Computed values

Crystal  Symmetry  System  Functional  Remark  Result  experiment
molybdenum thallium telluride (Mo6TlTe8)  R-3  -  PET-OMat-S (machine-learned potential)  -  volume per atom 26.2 Å^3/atom  -
tungsten thallium oxide (W3TlO9)  P6mm  (10-10)-plane biaxial strain: -3.6%  PBEsol  -  theoretical bandgap energy 0.00 eV  -
cubic NiO6Sr2W  -  -  rSCAN  -  maximum local spin moment 1.656 μB  NiO6Sr2W (I4/m): ordered moment = 1.9 μB (for Ni, give or take 0.2, at 1.5 K, by neutron diffraction, on a powder)
manganese vanadium oxide (MnV2O6)  C2/m  -  PBE  -  shortest center-to-vertex distance in the V coordination polyhedron 1.657 Å; longest V bond length in the first coordination shell 2.073 Å  -
B2 AlIr  Pm-3m  P = 5 GPa  r2SCAN  -  volume per atom 13.2 Å^3/atom  -
MoS3SeTi  P3m1  -0.5% strain applied along the [11-20] axis  LDA  doubtful  density of states within about 0.2 eV of the Fermi energy 0.218 states/eV per atom  -
CuAu-I ordered In0.5Ga0.5As  P-4m2  -  PBEsol  doubtful  G_VRH 30.30 GPa; Hill-averaged Young's modulus 78.33 GPa; C11 104.8 GPa; C12 35.04 GPa; C13 48.27 GPa; C33 93.43 GPa  -
MoS3Se5W3  P3m1  (0001)-plane biaxial strain: -1.2%  PBE+D3(BJ)  -  mh* (harmonic average over directions) 1.263 mₑ; energy relative to the unstrained structure 4.647 meV atom⁻¹; average in-plane normal stress (+ tensile, − compressive) -3.217 GPa  -
B2 ZnZr  -  -  PBEsol  without LO-TO splitting  highest Γ-point phonon frequency 180 cm-1  -
PbGeBr4  C2/m  -  PBE  -  formation energy per atom -0.73 eV atom⁻¹  -
ordered Ga2S1.5Te1.5  C2/m  P = 3 GPa  r2SCAN+D3(BJ)  -  a-axis lattice constant 18.37 Å; lattice parameter b 3.644 Å; unit cell dimension c 6.667 Å; crystallographic density Dx 5.720 g/cm³; ⟨dNN⟩ 2.452 Å; average first-shell bond length around the Ga site 2.566 Å  -
YSc3In2N6  Pmm2  -  PET-MAD-S 1.6+D3(BJ) (machine-learned potential)  -  volume per atom 12.2 Å^3/atom  -
AlSe4Ta4Te4  F-43m  -  MACE-MPA-0 (machine-learned potential)  -  lowest Γ-point phonon frequency excluding acoustic modes (imaginary reported as negative) 53.82 cm-1  -
tungsten tantalum telluride (WTaTe4)  P-6m2  -  LDA+SOC  -  density of states within about 0.2 eV of the Fermi energy 0.508 states/eV per atom  -
tantalum arsenide (TaAs)  P-6m2  (0001)-plane biaxial strain: +3%  optB88-vdW  -  theoretical bandgap energy 0.00 eV  -
ordered Mo0.5W0.5S2  P-6m2  (0001)-plane biaxial strain: -1%  PET-MAD-S 1.6+D3(BJ) (machine-learned potential)  without LO-TO splitting  highest Γ-point phonon frequency 447 cm-1  -
Pt3NiAl4  R3  +1.2% biaxial strain in the (0001) plane  PBEsol  -  volume per atom 14.1 Å^3/atom  -
KOTeV  Pmm2  -  LDA  -  density of states within about 0.2 eV of the Fermi energy 0.360 states/eV per atom; Fermi velocity averaged over the Fermi surface 3.538 10⁵ m/s; spin polarization near EF 58.22 %; maximum local spin moment 1.928 μB  -
calcium titanium oxide (CaTiO3)  P4mm  -  r2SCAN  -  a-axis lattice constant 3.818 Å; unit cell dimension c 4.029 Å; crystallographic density Dx 3.844 g/cm³; ⟨dNN⟩ 1.976 Å; shortest Ti nearest-neighbor distance 1.793 Å  CaTiO3 (Pnma): density = 4 g/cm³
Al2AsN  P4/mmm  -3% strain applied along the [100] axis  PBE+D3(BJ)  -  volume per atom 13.3 Å^3/atom  -
AlB2Cr2 MAB phase  -  -  PBEsol  -  a-axis lattice constant 2.902 Å; lattice parameter b 10.97 Å; unit cell dimension c 2.901 Å; crystallographic density Dx 5.484 g/cm³; ⟨dNN⟩ 2.010 Å; shortest center-to-vertex distance in the Cr coordination polyhedron 2.146 Å  a = 2.939, b = 11.06, c = 2.971 Å (powder X-ray diffraction, on the paper's own axes)
hafnium vanadium oxide (HfVO4)  Pmmn  P = 8 GPa  PBEsol  -  volume per atom 9.6 Å^3/atom  -
intermetallic RhNiAl2  P4/mmm  +2.4% strain applied along the [001] axis  PBE  -  a-axis lattice constant 2.933 Å; unit cell dimension c 6.011 Å; crystallographic density Dx 6.924 g/cm³; ⟨dNN⟩ 2.544 Å; shortest center-to-vertex distance in the Rh coordination polyhedron 2.596 Å; longest Rh bond length in the first coordination shell 2.596 Å  -
intermetallic RuCu  Cmmm  -  PBEsol  -  volume per atom 12.8 Å^3/atom  -
CuI  -  sheet  HSE06  -  E_vac − E_CBM 2.11 eV  -
yttrium manganese silicide (YMnSi)  P4/nmm  -  PET-OMat-S (machine-learned potential)  without LO-TO splitting  highest Γ-point phonon frequency 345 cm-1  -
ZnIn6GeN8  P3m1  +1.12% shear strain between [1-100] and [0001]  PBE  -  energy relative to the unstrained structure 0.298 meV atom⁻¹; shearing stress 0.576 GPa  -
Mn2Pd3Sn  P-3m1  -  PBE  -  a-axis lattice constant 4.486 Å; unit cell dimension c 11.11 Å  -
CsCl-type LaZn  Pm-3m  -  PBEsol  -  compression modulus 53 GPa  -
Mg2SSe6Si  -  2D sheet, biaxial in-plane strain ε = -1.5%  PW91  doubtful: the cells may differ in a second way, such as a distortion that only some of them made, so their differences needn't come from the stated change  E_vac − E_CBM 5.11 eV  -
NaSbSe2  R-3m  -  r2SCAN  -  G_VRH 24.77 GPa; Hill-averaged Young's modulus 61.57 GPa; C11 84.30 GPa; C12 23.01 GPa; C13 23.54 GPa  -
CsRbNaScF6  P4/nmm  -  PBEsol  -  theoretical bandgap energy 7.05 eV  -